Crystal & Symmetry & Case & Method & Remark & Result & experiment \\
\hline
germanium monosulfide (GeS) & - & 2D sheet & PBEsol & - & lowest optical phonon at the zone centre (negative if imaginary) 81.28 cm⁻¹ & - \\
ordered Ge$_{0.5}$Si$_{2.5}$N$_{4}$ & Pm & - & PBE0@PBE & - & calculated band gap 6.2 eV & - \\
Ti$_{3}$MoSi$_{3}$Ge & Pmm2 & (001) in-plane biaxial strain of +2.4% & r²SCAN & - & density of states within about 0.2 eV of the Fermi level 0.519 states/eV per atom & - \\
MoSSe & - & 2D sheet & r²SCAN & - & electron affinity 4.2 eV & - \\
Ga$_{2}$Al$_{3}$N$_{2}$As$_{3}$ & Cm & - & MACE-MPA-0+D3(BJ) (machine-learned potential) & doubtful: it relaxed to a cell whose proportions differ from the given one's by over 8% & lowest optical phonon at the zone centre (negative if imaginary) 63.65 cm⁻¹ & - \\
cubic perovskite barium titanate & - & initial space group: Pm-3m & rigid-ion Morse (force field) & - & volume 13 Å³ per atom & volume = 12.86 Å³/atom (diffraction) \\
germanium carbide (GeC) & P6$_{3}$/mmc & P63/mmc before relaxation & PBEsol+D3(BJ) & - & formation energy 0.9 eV per atom & - \\
Pb$_{5}$TiV$_{4}$O$_{15}$ (lead titanium vanadium oxide) & Cmm2 & - & r²SCAN & - & net magnetic moment 0.0 μB per atom & - \\